At the AM05 level, ordered CdS₀.₈Se₀.₂ (Cm) (+3% biaxial strain in the (010) plane) shows a calculated direct gap Eg,dir of 0.756 eV. At the SCAN level, In₂ScAlN₄ (indium scandium aluminum nitride) (Cm) shows a calculated direct gap Eg,dir of 1.437 eV. According to TASK, ZrSSe (P63mc) has a calculated direct gap Eg,dir of 1.937 eV. At the r2SCAN level, BaPb₃Al₂Nb₂O₁₂ (I4mm) shows a calculated direct gap Eg,dir of 1.427 eV. At the GW (G0W0@PBEsol) level, MgO (magnesium oxide) shows a calculated direct gap Eg,dir of 7.236 eV. In experiments on it, the band gap is 7.67 eV (ground-state structure, not zinc-blende). At the PBE level, Sr2ZrTiO6 (P4/mmm) shows a calculated direct gap Eg,dir of 2.447 eV. At the HSE06@PBE level, CaPdF₆ (calcium palladium fluoride) (R-3) shows a calculated direct gap Eg,dir of 4.511 eV. According to HSE06, a free-standing 2D crystal of In₆Se₅S has a calculated direct gap Eg,dir of 2.416 eV. According to PBE+D3(BJ), Al₄TeSe₂S (P3m1) (+1.6% uniaxial strain along [1-100], other dimensions held) has a calculated direct gap Eg,dir of 1.169 eV. At the HSE06@PBE level, ordered Ga₀.₅Al₁.₅O₃ (R-3) shows a calculated direct gap Eg,dir of 6.585 eV. In experiments on Ga0.5Al1.5O3 (alloy, R-3c), the band gap is 7.88 eV (film, XPS energy-loss onset). At the HSE06 level, BiInGa₂O₆ (bismuth indium gallium oxide) (R3) shows a calculated direct gap Eg,dir of 3.645 eV. According to PBE+D3(BJ), B3 MgS has a calculated direct gap Eg,dir of 3.561 eV. According to HSE06@PBE, BaPbHf₂O₆ (barium lead hafnium oxide) (P4/mmm) (-1.5% biaxial strain in the (001) plane) has a calculated direct gap Eg,dir of 4.857 eV. According to GLLB-SC, GeBi3SbTe7 (P3m1) has a calculated direct gap Eg,dir of 0.718 eV. At the GW (G0W0@PBE) level, KBr (potassium bromide) (Pm-3m) shows a calculated direct gap Eg,dir of 6.558 eV. In experiments on KBr (rock-salt, Fm-3m), the band gap is 7.5 eV (approximate). According to HSE06@PBE, SiC (Imm2) has a calculated direct gap Eg,dir of 1.791 eV. As measured, SiC (3C, F-43m) has a smallest direct gap of 6.0 eV (298 K).